Calculated properties

* Cd2Hg3S2Te3 (space group Imm2): PET-OMat-S (machine-learned potential) ΔHf -0.11 eV atom⁻¹
* S4 Si1 Zr1 (space group I4₁/amd): SevenNet-0 (machine-learned potential) ΔHf -0.93 eV atom⁻¹
* Th3P4-type La₃Te₄, +2% [110] uniaxial strain: DFT (PBEsol) V/N 31.1 Å3/atom; vs experiment: unstrained La3Te4 (I-43d): volume = 31.88 Å³/atom (diffraction)
* Au2 Ba1 Se1 Sn1 Te3 (space group P1): DFT (r2SCAN) calculated Eg 0.17 eV
* K6OSe2 (space group P-3m1): DFT (PBEsol) V/N 28.0 Å3/atom
* Al2 In1 N7 Sc4 (space group R3̄m), at a pressure of 4.5 GPa: DFT (r2SCAN) calculated Eg 1.09 eV
* Al7 As3 P3 Sb1 (space group Imm2): DFT (r2SCAN) (remark: doubtful) hole conductivity effective mass (directional harmonic mean) 0.396 m_e
* Fe2 Ni1 W1 (space group P4/mmm), under biaxial strain of -0.8% in the (001) plane: DFT (PBEsol) V/N 11.4 Å3/atom
* Al1 Au1 Te2 (space group I4̄2d): DFT (r2SCAN) bulk elastic modulus 56 GPa
* PtS (platinum(II) sulfide) (space group F4̄3m): DFT (PBEsol) ΔHf -0.01 eV atom⁻¹; vs experiment: PtS (cooperite, P42/mmc): formation enthalpy = -81.6 kJ/mol, or -0.423 eV/atom
* Ti2V2CN3 (space group Cmmm): PBEsol+DMFT maximum PM-phase persistent d-shell moment 0.391 Bohr magnetons, maximum equal-time d-shell moment 1.802 Bohr magnetons, ratio of the quasiparticle effective mass to the band mass 1.459
* Al4 Cu2 Rh1 (space group Cmmm): DFT (r2SCAN) density 5.625 g/cm3, average nearest-neighbor distance ⟨dNN⟩ 2.526 Å, length of lattice vector a 6.086 Å, lattice parameter b 8.075 Å, length of lattice vector c 4.060 Å, mean distance between the rhodium site and the 12 closest atoms 2.650 Å
* Bi1 O6 Sr2 Ta1 (space group Fm3̄m): MACE-MPA-0 (machine-learned potential) ΔHf -2.59 eV atom⁻¹
* Al1 Fe2 Ge1 (space group Fmm2): DFT (PBEsol) density of states N(E) averaged over approximately EF ± 0.4 eV 0.898 states/eV per atom, spin polarisation near the Fermi level -7.04 %, maximum local spin moment 0.082 Bohr magnetons, relative energy vs. the P4/mmm ordering with 67% heteroatomic pairs -4.977 meV/atom
* Br2 Cl2 Ge1 (space group C2/c), at a pressure of 4.5 GPa: DD-RSH-CAM calculated Eg 5.71 eV
* C4H4N8 (space group P21/c): PET-MAD-S 1.6+D3(BJ) (machine-learned potential) V/N 10.1 Å3/atom; vs experiment: volume = 10.39 Å³/atom (93 K, diffraction)
* Mn1 S3 Se3 Sn2 (space group Cm): rVV10 wavenumber of the lowest-lying optical phonon at the Brillouin zone centre (negative if imaginary) 45.29 1/cm
* Li2PbF6 (space group P321): DFT (LDA) (remark: doubtful: it includes the strain energy of another functional's geometry) ΔHf -2.61 eV atom⁻¹
* Au5 Bi2 In2 (space group P3̄m1): WC (remark: doubtful: it includes the strain energy of another functional's geometry) ΔHf -0.07 eV atom⁻¹
* ordered KZr₀.₅Ti₀.₅O₃ (space group Cm), -0.8% [100] uniaxial strain: DD-r2SCANH calculated Eg 4.90 eV
* Co2 Fe3 Ni6 Pd1 (space group Pmm2): DFT (r2SCAN) density of states N(E) averaged over approximately EF ± 0.4 eV 0.595 states/eV per atom, spin polarisation near the Fermi level -54.60 %, maximum local spin moment 3.182 Bohr magnetons
* Ba2 Bi1 Cl1 (space group R3̄m): DFT (PBEsol) wavenumber of the lowest-lying optical phonon at the Brillouin zone centre (negative if imaginary) 70.24 1/cm
* N1 Sc2 Y1 Zn1 (space group P4/mmm): mBEEF V/N 18.8 Å3/atom
* In4 Pd1 Pt3 (space group Im3̄m), +1.5% [110] uniaxial strain: DFT (r2SCAN) V/N 17.7 Å3/atom